Computed values

Formula; Symmetry; System; Theory; Remark; Result; experiment
ordered Mg0.25Zn0.75O; I-42m; -; PBEsol; -; "lattice constant a 4.556 Å; unit-cell parameter c 9.107 Å; mass density 4.998 g/cm³; nearest-neighbor distance averaged over all atoms 1.971 Å"; -
NbMoSe3Te; -; atomically thin sheet; PBEsol; -; "nearest-neighbor distance averaged over all atoms 2.567 Å; distance between the outermost atomic planes 3.540 Å; lattice constant a 3.405 Å; b lattice parameter 5.893 Å; mean bond length between the Nb site and its 6 nearest neighbours 2.603 Å"; -
Cs2WI6; Fm-3m; -; PBE; -; "density of states within about 0.2 eV of the Fermi energy 1.288 states/eV per atom; G_Hill 4.16 GPa; E_Hill 10.67 GPa; C11 11.94 GPa; C12 6.39 GPa; C44 5.45 GPa"; -
Ni-Hg-Ga compound Ni3Hg2Ga; P4/mmm; -; SCAN; -; calculated band gap 0.00 eV; -
Li-Pt compound LiPt7; Fm-3m; -; r2SCAN; -; calculated band gap 0.00 eV; -
MnSiS3; -; sheet; rev-vdW-DF2; doubtful; workfunction 4.78 eV; -
ordered W0.25Mo0.75Te2; P-6m2; -; rev-vdW-DF2; -; calculated E_g (direct) 0.955 eV; -
lead zirconium tantalum oxide (Pb2ZrTaO6); P4/mmm; on the lattice of Ba2ZrTaO6; PBEsol; -; density of states within about 0.2 eV of the Fermi energy 0.445 states/eV per atom; -
molybdenum vanadium oxide (MoV3O8); Cm; at 9 GPa; LDA; -; calculated band gap 0.00 eV; -
copper zinc lead sulfide (Cu2ZnPbS4); Pmn2_1; -; PET-OMAD-S (machine-learned potential); without LO-TO splitting; highest optical phonon frequency at Γ 316 1/cm; -
Na2NiO2; Immm; -; r2SCAN; -; min. optical phonon freq. at Γ (imag. as negative) 146.7 1/cm; -
lithium calcium gallium arsenide (LiCaGaAs2); P3m1; -; SevenNet-l3i5+D3(BJ) (machine-learned potential); -; bulk modulus B 48 GPa; -
1T-SnSe2; -; -; PBEsol+D3(BJ); -; mean atomic volume 23.9 A^3/atom; volume 25.73 Å³/atom (diffraction)
Co-Ag-Cu compound CoAg2Cu; P-6m2; +0.5% biaxial strain in the (0001) plane; EAM (force field); -; "energy relative to the unstrained structure 0.509 meV per atom; average in-plane stress (tensile positive) 1.108 GPa"; -
calcium magnesium vanadium oxide (CaMgV2O6); Cmcm; -; PBE+U; -; "lattice constant a 7.345 Å; b lattice parameter 7.768 Å; unit-cell parameter c 7.617 Å"; -
Nowotny–Juza LiZnP; -; -; r2SCAN+rVV10; -; harmonic mean of the directional hole effective masses 0.245 m_0; -
inverse Heusler Mn2CoGe; F-43m; +0.5% uniaxial strain along [001]; LDA; -; net spin moment 0.75 μB per atom; unstrained Mn2CoGe (F-43m): saturation moment per atom 0.7475 μB (polycrystal, 5 K, SQUID)
ruthenium nickel silicide (RuNiSi2); P2_1; -1% biaxial strain in the (001) plane; PBEsol; -; mean atomic volume 11.8 A^3/atom; -
BaTiTe2H2; Pmm2; -; HSE03; -; calculated band gap 0.53 eV; -
vanadium molybdenum nitride (VMoN2); P-6m2; -; PET-OMat-S (machine-learned potential); -; mean atomic volume 9.4 A^3/atom; -
copper chromium sulfide (CuCrS2); R3m; -; r2SCAN; without LO-TO splitting; highest optical phonon frequency at Γ 409 1/cm; -
WPO5; P4/nmm; -; PBE; doubtful; density of states within about 0.4 eV of the Fermi energy 0.376 states/eV per atom; -
potassium zinc telluride (K6ZnTe4); P6_3mc; -1% biaxial strain in the (0001) plane; PET-MAD-S 1.6 (machine-learned potential); -; "energy relative to the unstrained structure 0.630 meV per atom; average in-plane stress (tensile positive) -0.276 GPa"; -
ordered Ge0.25Si0.75C; Cm; -; PBE; -; "shortest bond length from C to its first coordination sphere 1.522 Å; maximum first-shell bond length around carbon 1.925 Å"; -
rocksalt InAs; -; -; r2SCAN; -; bulk modulus B 72 GPa; bulk modulus 40.6 GPa (rock-salt, high-pressure phase, extrapolated to zero pressure, EDXD)
strontium tin hafnium oxide (SrSnHf2O6); P4/mmm; -; LAK; doubtful: it includes the strain energy of another functional's geometry; formation enthalpy -3.21 eV per atom; -
Fe-Co-Sn compound FeCo2Sn3; Cmmm; -; r2SCAN; -; "density of states within about 0.2 eV of the Fermi energy 0.549 states/eV per atom; degree of spin polarisation around E_F -7.67 %; largest single-site spin moment (m_max) 2.506 μ_B"; -
HfTiO4; Pmn21; at 5 GPa; PET-OMat-S (machine-learned potential); -; mean atomic volume 11.4 A^3/atom; -
In2TeSe; R3m; -; LDA; without LO-TO splitting; highest optical phonon frequency at Γ 214 1/cm; -
ordered Ge0.5Sn0.5F2; P4/nmm; -; rev-vdW-DF2; -; formation enthalpy -2.16 eV per atom; -
HfSi2CGe2; P3m1; -; PBEsol; -; formation enthalpy 0.14 eV per atom; -
Zn2SSe; P-4m2; -; RPBE; -; "C33 74.96 GPa; C44 32.97 GPa; Poisson's ratio from the Hill-averaged bulk and shear moduli 0.319; longitudinal sound velocity v_l (polycrystalline) 4.516 km s⁻¹; polycrystalline transverse sound velocity 2.330 km s⁻¹; Debye temperature from elastic wave velocities 275.1 K"; -